Calculated properties

According to r²SCAN, cubic Pd3VS4 (P-43m) has an electronic density of states at the Fermi level N(EF) of 1.27 per eV per atom.
According to r²SCAN, CaAgZnSn2 (I-4m2) has a mean Ca Bader volume of 16.1 Å^3, a mean Ag Bader volume of 23.6 Å^3, a mean Zn Bader volume of 18.7 Å^3 and a mean Sn Bader volume of 30.9 Å^3.
Measurements on GdVO4 (I41/amd) find a density of 5.47 g/cm³ (single crystal) and a bulk modulus of 114.6 GPa (powder, ultrasonic measurements). At the r²SCAN level, tetragonal GdVO4 (I4_1/amd) shows a shear modulus of 48.6 GPa, a tensile modulus of 130 GPa, a Poisson's ratio (μ) of 0.34, a mass density of 5.48 g/cm³, an inverse volume compressibility of 132 GPa and an AU of 3.1.
According to r²SCAN, orthorhombic Mg2Ir2Sn (Immm) has a shortest Ir–Ir distance of 2.52 Å, a nearest-neighbour Ir–Sn distance of 2.62 Å and a nearest-neighbour Mg–Ir distance of 2.80 Å.
At the r²SCAN level, hexagonal La6RhGe2 (P-62m) shows a La 5d electron count per atom (filled states) of 2.2, a centre of gravity of the occupied La 5d states with respect to the Fermi energy of -1.65 eV, a La 4f electron count per atom (filled states) of 0.2, a centre of gravity of the occupied La 4f states with respect to the Fermi energy of -1.40 eV, a Rh 4d electron count per atom (filled states) of 8.2 and a centre of gravity of the occupied Rh 4d states with respect to the Fermi energy of -2.63 eV.
At the r²SCAN level, tetragonal MgZr2Ga2 (P4/mbm) shows a Zr 4d electron count per atom (filled states) of 3.2, a centre of gravity of the occupied Zr 4d states with respect to the Fermi energy of -1.78 eV, a Ga 4s electron count per atom (filled states) of 1.1, a centre of gravity of the occupied Ga 4s states with respect to the Fermi energy of -6.84 eV, a Ga 4p electron count per atom (filled states) of 2.6 and a centre of gravity of the occupied Ga 4p states with respect to the Fermi energy of -2.51 eV.
At the r2SCAN+rVV10 shifted to the HSE06 gap level, Tl3Pb2NbS6 (C2/m) shows a computed onset–gap separation (E_onset − E_gap) of 0.19 eV, an E_onset (direct absorption, α = 10/μm) of 1.67 eV, a direct absorption coefficient at 589 nm of 43 per μm and an ideal solar conversion efficiency of a 0.5 micron thick PV cell without phonon-assisted absorption of 28.5 %.
According to r²SCAN, trigonal LaPdPtIn (P-3m1) has a mean La Bader volume of 21.3 Å^3, a mean Pd Bader volume of 21.8 Å^3, a mean Pt Bader volume of 25.0 Å^3 and a mean In Bader volume of 20.3 Å^3.
At the r²SCAN level, tetragonal WPd6Ga (P4/mmm) shows a C_abs/V of a small sphere in water (400–700 nm) of 9.3 μm²/μm³ and a C_abs/V of a small sphere in water (700–1350 nm) of 2.8 μm²/μm³.
At the r2SCAN+rVV10 level, tetragonal La4Bi4O3S8F (I-42m) shows a hyperbolic window width of 0.93 eV and a mean interband ε″ (800–2500 nm) of 5.1.
At the r²SCAN level, La2Mg4PtAu (Amm2) shows a volume of 24.1 Å^3/atom.
At the r²SCAN level, orthorhombic LaRh2Bi (Pnma) shows a volume of 21.6 Å^3/atom.
According to r²SCAN, tetragonal Hf2SnSb3 (P-4m2) has a nearest-neighbour Sn–Sb distance of 2.87 Å and a nearest-neighbour Hf–Sb distance of 3.02 Å.
At the r2SCAN+rVV10 level, Zr4PTe5 (C2/m) shows an ε″ (interband, 0.5 eV) of 15, an ε″ (interband, 0.75 eV) of 11, an ε″ (interband, 1 eV) of 13, an ε″ (interband, 1.25 eV) of 11, an ε″ (interband, 1.5 eV) of 18 and an ε″ (interband, 2 eV) of 17.
According to r²SCAN, orthorhombic Y2Rh2Ir3B4 (Fmmm) has an unscreened plasma energy of the conduction electrons of 3.11 eV, a lowest of the three principal unscreened plasma energies of 2.69 eV, a lowest plasmon frequency of 15.61 eV, a percentage of solar radiation absorbed by an opaque slab of 49 %, a T_vis of a 10 nm film of 22 % and a hyperbolic window width of 0.00 eV.
According to r2SCAN+rVV10, orthorhombic Sr3LaSe4 (Cmmm) has a heat of formation of -2.32 eV per atom.